First-principles data

[DFT (r2SCAN)] SnGeIn4Te8 (C2/m, monoclinic), sheet, 1 layer (remark: doubtful: the cells may differ in a second way, such as a distortion that only some of them made, so their differences needn't come from the stated change): computed band gap Eg = 0.00 eV
[HISS] Sc5Ru4Rh (P4/mmm), (110) surface, 9.0 Å film: computed band gap Eg = 0.00 eV
[MS1] HfZr5GaBi2 (Amm2): computed band gap Eg = 0.00 eV
[hybrid DFT (HSE06)] Hf2Ni3Cu4 (C2/m): computed band gap Eg = 0.00 eV
[HISS] Ba3In2O4S2(101) surface (I4/mmm, tetragonal), 4.2 Å film: computed band gap Eg = 2.54 eV
[DFT (PBEsol)] V6CrMo3Al2 (I4mm): computed band gap Eg = 0.00 eV
[hybrid DFT (HSE06)] MgZnSi2O6 (C2/c, monoclinic): computed band gap Eg = 6.00 eV
[HSEsol+SOC] Na3Sr3Sb2Bi (P-62m, hexagonal): computed band gap Eg = 0.85 eV
[SCAN0] Ge2ZnO2Cl2 (P-1, triclinic): computed band gap Eg = 4.39 eV
[mBJ] In2AsSb (I-42d, tetragonal): computed band gap Eg = 0.33 eV [measured: InAs0.50Sb0.50 (alloy, zinc blende, F-43m): band gap 0.11 eV (film, 5 K, magneto-infrared transmission)]
[hybrid DFT (HSE06)] Nb3W2Mo2(10-11) surface (R-3m, rhombohedral), 3.8 Å film: computed band gap Eg = 0.00 eV
[DFT (PBEsol)] Sr4Ag(010) surface (Fdd2, orthorhombic), 3.8 Å film: computed band gap Eg = 0.00 eV
[hybrid DFT (HSE06)] RuCo6 (R-3), (10-11) surface, 8.3 Å film: computed band gap Eg = 0.00 eV
[SCAN+rVV10] CuSnSbSe3(110) surface (P2_1/m, monoclinic), 10.7 Å film: computed band gap Eg = 0.79 eV
[hybrid DFT (HSE06)] Ba, (0001) film, about 14 Å thick: computed band gap Eg = 0.00 eV
[DFT (PBEsol)] Mg2Si(010) surface (Pnma, orthorhombic), 6.3 Å film: computed band gap Eg = 0.00 eV [measured: bulk Mg2Si (antifluorite, Fm-3m): band gap 0.77 eV (0 K)]
[MS-B86bl] PbO2(100) surface (Pnma, orthorhombic), 16.3 Å film: computed band gap Eg = 0.00 eV [measured: bulk PbO2 (β, P42/mnm): optical gap 1.7 eV]
[hybrid DFT (HSE06)] CaSnO3 (Pnma), (100) surface, 11.4 Å film: computed band gap Eg = 3.24 eV [measured: bulk CaSnO3 (Pnma): band gap 4.6 eV (powder, diffuse reflectance)]
[DFT (PBEsol)] γ-Si3N4 (Fd-3m, cubic): computed band gap Eg = 3.29 eV [measured: band gap 5.05 eV (γ, spinel, direct)]
[hybrid DFT (HSE06)] Heusler MnRu2Sn(110) surface, 6.5 Å film (remark: not the ground state): computed band gap Eg = 0.00 eV
[DFT (LDA)] SrCaPtAu (F-43m), (110) surface, 7.6 Å film: computed band gap Eg = 0.00 eV
[DFT (LDA)] In4AlP5(100) surface (I-4m2, tetragonal), 8.2 Å film: computed band gap Eg = 1.18 eV [measured: Al0.2In0.8P (P63mc): band gap 1.8 eV (nanostructure, 300 K, broad cathodoluminescence peak assigned to the shell)]
[HSE12s] ZnSb2(100) surface (P4_32_12, tetragonal), 8.9 Å film: computed band gap Eg = 1.35 eV
[rev-vdW-DF2] Ge3NO4F3 (R3, rhombohedral): computed band gap Eg = 1.94 eV